Task: estimate the HSE06 result for Ga4AlP2As3 (R3m).
Answer: calculated smallest direct gap 1.968 eV

Q: What does r2SCAN+D3(BJ)-ATM give for Sr2HfSnO6 (Fm-3m)?
A: The volume is 13.6 Å³/atom.

Task: estimate the SCAN result for MnPtNi6 (P4/mmm).
Answer: net magnetic moment 1.09 μB/atom

Task: estimate the PET-OMat-S (machine-learned potential) result for BaTi2HfO6 (R32) (at 9 GPa).
Answer: volume 11.9 Å³/atom

Task: estimate the r2SCAN result for monoclinic ordered Mg0.5Zn0.5S (#8).
Answer: volume 21.1 Å³/atom

Task: estimate the LDA result for monoclinic Ge3Sb2S3Te3 (#8) (ε_biax = -1.5% in the (100) plane).
Answer: calculated band gap 0.32 eV

Q: What does PBE give for tetragonal La2TiFeO6 (#123)?
A: The calculated band gap is 0.00 eV.

Q: What does LDA give for monoclinic HfZrNiP (#6)?
A: The volume is 15.6 Å³/atom.

Experiment gives unstrained La2Ti2O7 (P21) a volume of 12.65 Å³/atom (diffraction).
Task: estimate the MACE-MPA-0 (machine-learned potential) result for pyrochlore La2Ti2O7 (#227) (ε_biax = +2% in the (001) plane).
Answer: volume 13.4 Å³/atom

In the lab, WO3 (phase not stated) shows a band gap of 2.7 eV (indirect, approximate).
Task: estimate the LDA result for tetragonal WO3 (#129).
Answer: calculated band gap 0.52 eV

Task: estimate the PBE result for Ag2CdTl (Pmm2) (-2% uniaxial strain along [100]).
Answer: longest distance from Cd to its first shell of neighbours 3.331 Å and mean transverse strain 0.556 %

Q: What does Stillinger-Weber (force field) give for monoclinic CdZn2SeTe2 (#8) (remark: without LO-TO splitting)?
A: The highest zone-center phonon frequency is 306 cm-1.

In the lab, unstrained SrS (Fm-3m) shows a volume of 27.14 Å³/atom (diffraction).
Task: estimate the PBEsol result for rock-salt SrS (#225) (uniaxial [001] strain of +3%).
Answer: volume 27.2 Å³/atom

Q: What does LDA give for fluorite-type SiO2?
A: The energy relative to the C2221 structure is 1048 meV/atom.

Task: estimate the PBEsol result for trigonal WSiC2 (#156) (ε_biax = +1% in the (0001) plane).
Answer: volume 11.6 Å³/atom

As measured, Te (P3221) has a volume of 33.77 Å³/atom (diffraction).
Task: estimate the LDA result for trigonal Te (P3221).
Answer: volume 31.0 Å³/atom

Q: What does r2SCAN give for rhombohedral Cu2Co3MoO8 (#166)?
A: The largest spin moment on one atom is 2.790 μB.

Task: estimate the PBEsol+U result for Cu2InGaO4 (P-3m1).
Answer: shear modulus (Hill average) 34.76 GPa, Young's modulus (Hill average) 96.29 GPa, elastic constant C11 185.5 GPa, elastic constant C12 84.83 GPa and elastic constant C13 102.1 GPa

In experiments on ZnTe (F-43m), the band gap is 2.26 eV (cubic, 300 K).
Task: estimate the PBE0 result for cubic ZnTe.
Answer: calculated band gap 2.50 eV

Q: What does PBE give for δ-TiN?
A: The density of states at the Fermi level is 0.399 states/eV per atom and the mean Fermi velocity is 7.462 10⁵ m/s.

Q: What does r2SCAN give for trigonal TaWSi2C4 (#156) (ε_biax = -1.6% in the (0001) plane)?
A: The density of states within about 0.2 eV of the Fermi level is 0.370 states/eV per atom, the energy relative to the unstrained cell is 8.514 meV/atom and the mean in-plane stress, positive in tension is -7.234 GPa.

Q: What does PBE give for GaAl2As3 (Imm2) (at 6 GPa)?
A: The calculated band gap is 1.32 eV.

Task: estimate the r2SCAN+rVV10 result for hexagonal ordered W0.5Mo0.5S2 (#187) (ε_biax = +2.25% in the (0001) plane).
Answer: volume 18.7 Å³/atom

Task: estimate the PET-OMat-S (machine-learned potential) result for fluorite-type CoSi2 (#225).
Answer: energy relative to the Cmce structure -26.21 meV/atom